{"compound": "GeNiSb2", "space_group": "#14", "method": "r2SCAN", "compression modulus [GPa]": 88}
{"compound": "1T-MoS2", "method": "r2SCAN+D4", "compression modulus [GPa]": 49, "measured": "MoS2 (P63/mmc): bulk modulus 53.4 GPa (powder, energy-dispersive synchrotron XRD in a diamond anvil cell)"}
{"compound": "Ni2Pt", "space_group": "Cmcm", "method": "r2SCAN", "compression modulus [GPa]": 229}
{"compound": "Au", "space_group": "#225", "method": "r2SCAN+rVV10", "compression modulus [GPa]": 168, "measured": "bulk modulus 180 GPa (fcc)"}
{"compound": "BCW3", "space_group": "#63", "method": "r2SCAN", "compression modulus [GPa]": 356}
{"compound": "Ba10N30Ta8Th5W2", "space_group": "#87", "method": "r2SCAN", "compression modulus [GPa]": 138}
{"compound": "In4Pt2Y5", "space_group": "#55", "method": "r2SCAN", "compression modulus [GPa]": 76}
{"compound": "B4Fe3V", "space_group": "#59", "method": "r2SCAN", "compression modulus [GPa]": 252}
{"compound": "Cr7O12Rb3", "space_group": "#12", "method": "r2SCAN", "compression modulus [GPa]": 115}
{"compound": "LuO4Pa", "space_group": "#123", "method": "r2SCAN", "compression modulus [GPa]": 218}
{"compound": "GeIrPt6", "space_group": "#225", "method": "r2SCAN", "compression modulus [GPa]": 263}
{"compound": "Ba2CF12LiO3RbTh4", "space_group": "#67", "method": "r2SCAN+rVV10", "compression modulus [GPa]": 97}